Calculated properties

Compound & Space group & System & Method & Remark & Formation energy per atom [eV per atom] & lab value \\
\hline
orthorhombic Ti$_{3}$W$_{3}$Ir$_{2}$ & Pmm2 & - & r²SCAN & - & -0.5 & - \\
orthorhombic HfSc$_{2}$N$_{3}$ & Immm & - & PET-OMAD-S (machine-learned potential) & - & -2.1 & - \\
monoclinic In$_{2}$GaAs$_{2}$Sb & Cm & - & PET-OMat-S+D3(BJ) (machine-learned potential) & - & -0.1 & - \\
rhombohedral GaInO$_{3}$ & R$\bar{3}$ & - & r²SCAN & - & -1.9 & - \\
ordered Mo$_{0.75}$W$_{0.25}$Se$_{0.5}$Te$_{1.5}$ & - & two-dimensional (2D) nanosheet & MACE-MPA-0 (machine-learned potential) & - & -0.3 & - \\
rhombohedral CoNiSi$_{2}$As$_{2}$ & R3m & - & PBE & - & -0.2 & - \\
Al5GaN4AsP & P3 & - & LDA & - & -0.9 & - \\
D022 VNi$_{3}$ & - & - & PBE & doubtful: it includes the strain energy of another functional's geometry & -0.2 & - \\
rock-salt indium(III) nitride & Fm$\bar{3}$m & - & LDA & doubtful: it includes the strain energy of another functional's geometry & 0.0 & InN (P63mc): formation enthalpy -0.104 eV/atom (298 K) \\
monoclinic ordered SnS$_{1.75}$Se$_{0.25}$ & Cm & - & SevenNet-l3i5+D3(BJ) (machine-learned potential) & - & -0.5 & - \\
PdNiSi2 & Pmc21 & - & PBE & - & -0.5 & - \\
perovskite lanthanum lutetium oxide & - & - & PBE & - & -3.6 & - \\
cubic spinel cadmium indate & - & - & LDA & - & -1.6 & - \\
orthorhombic TaVO$_{5}$ & Pmn2$_{1}$ & - & revPBE & doubtful: it includes the strain energy of another functional's geometry & -2.5 & - \\
orthorhombic InB$_{2}$N$_{3}$ & Cmc2$_{1}$ & - & PBE & doubtful: it includes the strain energy of another functional's geometry & -0.5 & - \\
monoclinic MoReS$_{3}$Se & Pm & - & SevenNet-0 (machine-learned potential) & doubtful: it includes the strain energy of another functional's geometry & -0.6 & - \\
triclinic ordered Sn$_{0.5}$Ge$_{0.25}$Si$_{0.25}$O$_{2}$ & P$\bar{1}$ & - & PBEsol & - & -2.0 & - \\
monoclinic ordered NiCl$_{1.5}$Br$_{0.5}$ & C2/m & - & rev-vdW-DF2 & - & -0.7 & - \\
MgZnO2 & R-3m & - & PBEsol & doubtful: it includes the strain energy of another functional's geometry & -2.1 & - \\
rutile titania & P4$_{2}$/mnm & - & PBE & doubtful: it includes the strain energy of another functional's geometry & -3.0 & formation enthalpy -912 kJ/mol (rutile, 298 K) \\
monoclinic ordered Hf$_{0.25}$Ti$_{0.25}$Zr$_{0.5}$SiO$_{4}$ & C2 & - & PBE & - & -2.9 & - \\
rhombohedral Pb$_{4}$CdSTe$_{4}$ & R3m & - & LDA & doubtful: it includes the strain energy of another functional's geometry & -0.4 & - \\
triclinic YTaBr$_{5}$Cl$_{3}$ & P1 & - & LDA & doubtful: it includes the strain energy of another functional's geometry & -1.7 & - \\
monoclinic Ti$_{4}$HfRuC$_{2}$N$_{4}$ & C2 & - & PBEsol & doubtful: it relaxed to a cell whose proportions differ from the given one's by over 8% & -1.3 & - \\
SiGe3N4O2 & P1 & - & LDA & doubtful: it includes the strain energy of another functional's geometry & -1.1 & - \\
NbPt2 & Immm & - & PBE & - & -0.7 & - \\
trigonal lithium gallium sulfide & P3m1 & - & PBE & doubtful: it includes the strain energy of another functional's geometry & -0.9 & - \\
monoclinic zirconium trisulfide & P2$_{1}$/m & - & PBE & doubtful: it includes the strain energy of another functional's geometry & -1.3 & formation enthalpy -619.8 kJ/mol (powder, assessed value from Chemical Thermodynamics of Zirconium) \\
trigonal Ba$_{2}$TiNbS$_{6}$ & P$\bar{3}$m1 & - & PBE & doubtful: it includes the strain energy of another functional's geometry & -1.7 & - \\
monoclinic ordered Sn$_{0.125}$Ge$_{0.125}$Si$_{0.75}$O$_{2}$ & C2 & - & r²SCAN & doubtful: it includes the strain energy of another functional's geometry & -2.6 & - \\
Pb2STe & Cm & - & PBEsol & - & -0.4 & - \\
In3PSb2 & Imm2 & - & SevenNet-0 (machine-learned potential) & - & -0.1 & - \\